Calculated properties

| crystal | space group | case | experiment | method | remark | result |
|---|---|---|---|---|---|---|
| ZnMgSe2 | R-3m | - | - | PET-MAD-S 1.6 (machine-learned potential) | - | shear modulus (Hill average) 31.67 GPa; Young's modulus (Hill average) 82.77 GPa; elastic constant C11 121.0 GPa; elastic constant C12 51.83 GPa; elastic constant C13 41.70 GPa; elastic constant C33 130.0 GPa |
| AlInO3 | Cc | uniaxially strained by +1.5% along [010] | - | DFT (PBE) | - | mean electron effective mass 0.38 electron masses |
| Al4GaBN6 | Cm | under 6 GPa pressure | - | DFT (PBE) | - | longest distance from N to its first shell of neighbours 1.953 Å; change in volume -2.756 % |
| Hf4CN3 | Pmmm | under 3 GPa pressure | - | PET-OMat-S (machine-learned potential) | - | volume 11.7 Å³ per atom |
| SnIn3Cu2Au2 | Pmm2 | (001)-plane biaxial strain: -0.5% | - | SevenNet-0 (machine-learned potential) | - | volume 20.1 Å³ per atom |
| AlBiLa2O6 | P4/mmm | - | - | DFT (PBEsol) | doubtful | density of states within about 0.2 eV of the Fermi level 0.335 states/eV per atom |
| InAg5PO6 | P312 | cell parameters taken from Ag5InAsO6 | - | DFT-LDA | - | theoretical band gap 0.00 eV |
| AuKSeO6 | P312 | - | - | PBEsol+D3 | - | hole mass (harmonic mean over directions) 3.242 m_e |
| InB2As3 | Fmm2 | - | - | r2SCAN+rVV10 | - | density of states within about 0.2 eV of the Fermi level 0.072 states/eV per atom |
| Mn2Na2Si2O7 | Ama2 | - | - | r2SCAN meta-GGA | - | largest spin moment on one atom 4.490 μB |
| W2SeTe3 | P-3m1 | P-3m1-ordered, unlike-pair fraction 5% | - | optB88-vdW | doubtful: it includes the strain energy of another functional's geometry | energy relative to the P3m1 order with 20% unlike pairs 1.789 meV/atom |
| CdCoO3 | Pnma | - | - | DFT (PBE) | - | formation energy -0.84 eV per atom |
| Ru3VZr2Si3 | Amm2 | - | - | DFT (PBE) | - | net magnetic moment 0.15 μB per atom |
| TiZrPb2O6 | P4mm | - | - | PET-MAD-S 1.6+D3(BJ) (machine-learned potential) | - | volume 13.6 Å³ per atom |
| Zn4CdSnO6 | R3 | - | - | CHGNet 0.3.0 (machine-learned potential) | without LO-TO splitting | highest zone-center phonon frequency 484 cm⁻¹ |
| NiMnPI | P3m1 | - | - | r2SCAN meta-GGA | doubtful | density of states within about 0.2 eV of the Fermi level 0.454 states/eV per atom; mean Fermi velocity 2.847 10⁵ m/s; spin polarisation near the Fermi level 86.68 %; largest spin moment on one atom 3.809 μB |
| NbTaN2 | Pmma | uniaxially strained by -0.5% along [010] | - | DFT (PBE) | - | density of states within about 0.2 eV of the Fermi level 0.185 states/eV per atom; energy relative to the unstrained cell 0.488 meV/atom; uniaxial stress, positive in tension -2.565 GPa |
| BeHg4SeTe4 | R3m | - | - | revPBE+D3(BJ) | - | formation energy -0.04 eV per atom |
| Heusler Ga2IrLi | - | - | a = 6.032 Å (295 K, powder X-ray diffraction) | DFT (PBE) | - | lattice constant a 6.102 Å; density 9.899 g/cm³; mean distance to the nearest neighbour 2.642 Å |
| Si5GeN8 | Pm | (001)-plane biaxial strain: +3% | - | DFT (PBE) | - | mean electron effective mass 0.45 electron masses |
| CdZnSSe | P3m1 | +3% biaxial strain in the (11-20) plane | - | r2SCAN meta-GGA | - | strain normal to the (11-20) plane -2.663 % |
| Al5InSb6 | P31m | - | - | DFT (PBE) | - | lowest optical phonon at the zone centre (negative if imaginary) 43.17 cm⁻¹ |
| Na3SbO4 | P-43n | +1% biaxial strain in the (111) plane | - | PW91 | - | hole mass (harmonic mean over directions) 3.299 m_e; energy relative to the unstrained cell 0.401 meV/atom; mean in-plane stress, positive in tension 0.403 GPa |
| GaIn3Se3S | P3m1 | - | - | PBE+D3(BJ) | - | formation energy -0.51 eV per atom |